Calculated properties

Q: What does GGA-PBE give for ZnSe (zinc selenide) (biaxially strained by +3% in the (111) plane, cell otherwise fixed)?
A: The lowest optical-branch frequency at the BZ center (negative for an imaginary mode) is 172.0 1/cm.

Task: estimate the GGA-PBEsol result for delafossite CuRhO2 (under uniaxial strain of +1.6% in the [1-100] direction, other dimensions fixed) (remark: doubtful).
Answer: directionally averaged hole effective mass (harmonic mean) 1.877 mₑ

Task: estimate the GGA-PBE result for tetragonal YFe2B2 (#139) (biaxial ε_∥ = -4.5%, (100) plane).
Answer: unit-cell edge length c 9.007 angstrom, mass density 6.458 g/cm3, average nearest-neighbour interatomic distance 2.136 angstrom, shortest Fe–neighbor distance in the first coordination shell 1.967 angstrom, maximum distance from Fe to its first-shell neighbors 2.045 angstrom and out-of-plane strain normal to (100) 2.112 %
Measurements on unstrained YFe2B2 (CeAl2Ga2 type, I4/mmm) find a = 3.546, c = 9.555 Å.

Q: What does PET-OMat-S (machine-learned potential) give for TaCoAl10 (R-3) (remark: without LO-TO splitting)?
A: The highest optical phonon frequency at Γ is 392 1/cm.

Task: estimate the GGA-PBE result for 2H-gallium phosphide.
Answer: volume per atom 21.3 Å3/atom
In the lab, GaP (F-43m) shows a volume of 20.24 Å³/atom (diffraction).

Q: What does HSEsol give for a sheet of HfSnSe4 (+0.5% biaxial strain in its plane) (remark: doubtful: the step to a band edge, which was taken from another method's bands, may not hold here)?
A: The calculated E_gap is 0.00 eV.

Q: What does r2SCAN meta-GGA give for a two-dimensional (2D) nanosheet of SnO (tin monoxide) (uniaxially strained by +1% along a shortest lattice vector, transverse dimensions unchanged)?
A: The calculated minimum direct band gap is 3.658 eV.

Task: estimate the revPBE+SOC result for SnPbGe2 (R3m).
Answer: DOS near E_F (about ±0.2 eV) 0.125 states/eV per atom

Q: What does optB88-vdW give for orthorhombic SbTaN2O (#69)?
A: The enthalpy of formation is -1.09 eV atom⁻¹.

Task: estimate the revPBE result for orthorhombic RuCo2PtAl4 (#65) (biaxial ε_∥ = -1%, (001) plane).
Answer: calculated E_gap 0.00 eV

Task: estimate the optB88-vdW result for fcc titanium (biaxial ε_∥ = +3%, (110) plane).
Answer: DOS near E_F (about ±0.2 eV) 1.780 states/eV per atom, average band velocity magnitude at E_F 3.313 10⁵ m/s and mean in-plane stress (negative in compression) 4.834 GPa

Q: What does r²SCAN+SOC give for alpha-tin (#227)?
A: The volume per atom is 35.4 Å3/atom.
In the lab, it shows a volume of 34.19 Å³/atom (diffraction).